crystal	symmetry	system	theory	remark	result	expt.
CuInSnO4	Pmc2_1, #26	-	GGA-PBE	doubtful: it includes the strain energy of another functional's geometry	formation energy -1.1 eV/atom	-
CrVS4	P2/m	+2% biaxial strain in the (001) plane	PBE+D3(BJ)	-	density of states within about 0.2 eV of the Fermi level 0.627 states/eV per atom; spin polarisation near the Fermi level -7.48 %; largest spin moment on one atom 2.102 μB; energy relative to the unstrained cell 5.722 meV/atom; mean in-plane stress, positive in tension 2.564 GPa	-
α-SnSe	Pnma, #62	-	rev-vdW-DF2	-	volume 27 Å³/atom	SnSe (Fm-3m): volume 27.27 Å³/atom (diffraction)
CdCl2	-	nanosheet	HSE	-	calculated band gap 5.3 eV	-
YSb2BN4	Cm, #8	external pressure of 6 GPa	GGA-PBEsol	-	volume 13 Å³/atom	-
BiFe2AlO6	R3, #146	-	SCAN	-	calculated smallest direct gap 1.377 eV	-
w-AlN	-	-	PET-MAD-S 1.6 (machine-learned potential)	-	shear modulus (Hill average) 126.5 GPa; Young's modulus (Hill average) 311.4 GPa; elastic constant C11 378.6 GPa; elastic constant C12 118.0 GPa; elastic constant C13 96.53 GPa; elastic constant C33 358.0 GPa	shear modulus 126 GPa (ceramic, hot-pressed), Young's modulus 310 GPa (ceramic, 99.8% pure), C11 410 GPa (wurtzite, 300 K), C12 140 GPa, C13 98.9 GPa (single crystal, ultrasonic pulse-echo), C33 395 GPa (hexagonal, single crystal, 298 K)
rhombohedral GaLaO3	-	-	GGA-PBE	-	electron effective mass 0.47 m_e	-